Computed values

We ran PBE on ClLi4P [R-3m, rhombohedral] and found that its cell volume per atom is 18.6 Å^3/atom.

When Pt [Im-3m] is calculated with PBE, the cell volume per atom is 15.8 Å^3/atom. Experimentally, Pt (Fm-3m) has a volume of 15.08 Å³/atom (diffraction).

We ran PBEsol on O5Ta2 [Cmmm, orthorhombic] (-0.8% isotropic strain within the (001) plane) and found that its cell volume per atom is 13.6 Å^3/atom. When unstrained O5Ta2 (Pmmm) is measured, the volume is 12.73 Å³/atom (diffraction).

We ran PBE on Ga2AlN3 [P3m1] and found that its cell volume per atom is 11.4 Å^3/atom.

When AsBr2Ge2Rb [P-6m2, hexagonal] is calculated with PET-OMat-S (machine-learned potential), the cell volume per atom is 29.3 Å^3/atom.

When ordered CdS0.75Se0.25 [Amm2, orthorhombic] is calculated with PBE, the cell volume per atom is 27.0 Å^3/atom.

When BaCaO6Sn2 [Amm2, orthorhombic] is calculated with rigid-ion Morse (force field), the cell volume per atom is 13.5 Å^3/atom.

When Li2NbO6Ta [R3, rhombohedral] (+1.6% isotropic strain within the (0001) plane) is calculated with LDA, the cell volume per atom is 10.4 Å^3/atom.

We ran PBEsol on Ag5LiSn2 [Pm, monoclinic] and found that its cell volume per atom is 17.7 Å^3/atom.

We ran PET-OMat-S (machine-learned potential) on Sn3SiO8 [Pmmm] (-1% biaxial strain in the (010) plane) and found that its cell volume per atom is 11.3 Å^3/atom.

When YTaBr7Cl [P1] (+1.2% biaxial strain in the (100) plane) is calculated with LDA, the cell volume per atom is 27.9 Å^3/atom.

When MgZn2O3 [Cm] (+1.2% biaxial strain in the (100) plane) is calculated with SevenNet-0 (machine-learned potential), the cell volume per atom is 12.5 Å^3/atom.